First-principles data

orthorhombic FeVMoO₇ in Pmn2₁, No. 31; r2SCAN+U; formation energy -1.98 eV/atom
monoclinic Sb₂Te₃ in C2/m, No. 12; r2SCAN+D4; density 6.15 g/cm³ [experiment: Sb2Te3 (rhombohedral, R-3m): density 6.5 g/cm³]
hexagonal Gd₂NbB₆ in P6/mmm, No. 191; DFT-PBE; magnetic moment 0.00 μB/atom
monoclinic Cs₃NiO₂(O₂)₂ in C2, No. 5; r2SCAN+U (remark: the magnetic order is undecided); magnetic moment 0.30 μB/atom
cubic KMnCl₃; r2SCAN+rVV10; density 2.72 g/cm³; energy above competing phases 18 meV/atom; cohesive energy 3.61 eV/atom [experiment: KMnCl3 (tetragonal perovskite): density 2.67 g/cm³ (flotation in toluene)]
monoclinic KCrCl₃ in C2/c, No. 15, element: Cr; r2SCAN+U+V; mean U by linear response in r2SCAN 4.89 eV; mean V to the ligands by linear response in r2SCAN -0.05 eV
orthorhombic TiAlGe in Cmcm, No. 63; DFT-r2SCAN; density 5.20 g/cm³; energy above competing phases 46 meV/atom; cohesive energy 4.50 eV/atom; states at Fermi level 0.40 per eV per atom
trigonal Sr₂MgS₃ in P3̄m1, No. 164; DFT-HSE06; calculated least direct gap 4.14 eV
CaBe2Ge2-type LaIr₂Si₂; DFT-r2SCAN; magnetic moment 0.00 μB/atom
NpIr2Si2 in I4/mmm; DFT-PBE; volume 16.7 Å³/atom
monoclinic MoReCl₇ in P2/c, No. 13; r2SCAN+U+rVV10; magnetic moment 0.00 μB/atom
tetragonal Ti₂ReB₂ in P4/mbm, No. 127; DFT-r2SCAN; density 9.07 g/cm³; energy above competing phases -64 meV/atom; cohesive energy 6.76 eV/atom; states at Fermi level 0.21 per eV per atom
BaWO4 in I-42m; DFT-HSE06; magnetic moment 0.00 μB/atom
TiMoB3 in Cmcm; DFT-r2SCAN; density 6.36 g/cm³; energy above competing phases 16 meV/atom; cohesive energy 6.64 eV/atom; states at Fermi level 0.30 per eV per atom
tetragonal CaFe₂O₄ in I4₁/amd, No. 141; DFT-PBE; density 4.16 g/cm³; energy above competing phases 126 meV/atom; cohesive energy 5.13 eV/atom [experiment: CaFe2O4 (Pnma): density 4.68 g/cm³]
cubic Lu₃SiC in Pm3̄m, No. 221; DFT-r2SCAN; volume 19.9 Å³/atom
tetragonal NdThOs₃Si₃ in P4/nmm, No. 129, plane: (0 0 1), along: 1 0 0; DFT-r2SCAN; ideal shear strength of the (001) planes along a 4.6 GPa; shear strain at the peak stress 10 %
orthorhombic CsAlCl₄ in Pnma, No. 62; DFT-r2SCAN; volume 32.8 Å³/atom [experiment: volume 32.35 Å³/atom (diffraction)]
orthorhombic KHo₂CuSe₄ in Cmcm, No. 63; DFT-r2SCAN (remark: 4f levels left out); calculated band gap 1.13 eV
orthorhombic Ce₂Si₇ in Cmmm, No. 65; DFT-r2SCAN; density 5.10 g/cm³; energy above competing phases 150 meV/atom; cohesive energy 4.81 eV/atom; states at Fermi level 0.76 per eV per atom
monoclinic GeCl₄ in P2₁/c, No. 14; r2SCAN+D4; magnetic moment 0.00 μB/atom
Y2Mn6O9 in C2/m, double counting: following, kelvin: 600; PBEsol+DMFT at 600 K, paramagnetic; gap of the paramagnet by DMFT 3.4 eV; paramagnet's largest lasting local moment along one axis by DMFT 4.9 μB; largest instantaneous local moment along one axis by DMFT 4.87 μB
tetragonal SrHI in P4/nmm, No. 129; DFT-r2SCAN; volume 27.4 Å³/atom [experiment: volume 26.91 Å³/atom (diffraction)]
tetragonal MnBe₂P₂ in I4̄2d, No. 122; r2SCAN+rVV10; calculated band gap 0.73 eV
trigonal Na₃SbO₃ in P3̄, No. 147; DFT-PBE; magnetic moment 0.00 μB/atom
Ge2H6BrCl in Pmc21; r2SCAN+D4; volume 16.9 Å³/atom
hexagonal CoS in P6₃mc, No. 186; DFT-r2SCAN; density 4.21 g/cm³; energy above competing phases 23 meV/atom; cohesive energy 4.33 eV/atom [experiment: CoS (P63/mmc): density 5.95 g/cm³, cohesive energy 4.1 eV per atom]
cubic KZnSb in P2₁3, No. 198; DFT-r2SCAN; formation energy -0.42 eV/atom
monoclinic Li₄Fe₆O₁₁ in C2/m, No. 12; DFT-r2SCAN; largest atomic moment 3.80 μB; magnetisation 0.00 T; lead of parallel spins over the best other order -228 meV per magnetic atom
tetragonal TiNi₆Sb in P4/mmm, No. 123; DFT-r2SCAN; density 9.04 g/cm³; energy above competing phases 24 meV/atom; cohesive energy 4.67 eV/atom; states at Fermi level 0.45 per eV per atom
monoclinic KFeBO₄ in C2, No. 5; r2SCAN+U; volume 14.6 Å³/atom
monoclinic P₃O₂I₇ in Pm, No. 6; optB86b-vdW; volume 37.0 Å³/atom